DFT results

At the GGA-PBEsol level, a sheet of CrGaBr6 shows a mean nearest-neighbour (NN) spacing of 2.488 Å, a distance between the outermost atomic planes of 2.883 Å, a length of lattice vector a of 6.370 Å and a mean distance between the gallium site and the 6 closest atoms of 2.539 Å.

In the lab, WO3 (Pm-3m) shows a = 3.772 Å (powder). According to GGA-PBE, ReO3-type WO3 has a mean nearest-neighbour (NN) spacing of 1.913 Å, a length of lattice vector a of 3.826 Å and a mean distance between the tungsten site and the 6 closest atoms of 1.913 Å.